Calculated properties

DFT (PBEsol) predicts that SbGa2AlN4 (P-42m) has an E_f of -0.25 eV per atom.
DFT (PBE) predicts that orthorhombic Pb₂HfNbO₆ (Pmm2) has an E_f of -2.28 eV per atom.
DFT (PBE) gives BePb4SSe4 (I4mm) an E_f of -0.41 eV per atom.
DFT-LDA gives tetragonal CsKMgS₂ (P-4m2) an E_f of -0.91 eV per atom.
PET-OMat-S (machine-learned potential) gives cubic RhGe (Pm-3m) an E_f of -0.30 eV per atom. Experimentally, RhGe (Pnma) has a formation enthalpy of -110 kJ/mol (by direct synthesis calorimetry).
MACE-MPA-0 (machine-learned potential) gives orthorhombic Sn₃HfO₈ (Pmmm) an E_f of -2.29 eV per atom.
DFT (PBE) predicts that trigonal In₃BN₄ (P3m1) has an E_f of 0.25 eV per atom.
r2SCAN+rVV10 predicts that rhombohedral TiWCN (R3m) (remark: doubtful: it includes the strain energy of another functional's geometry) has an E_f of -0.84 eV per atom.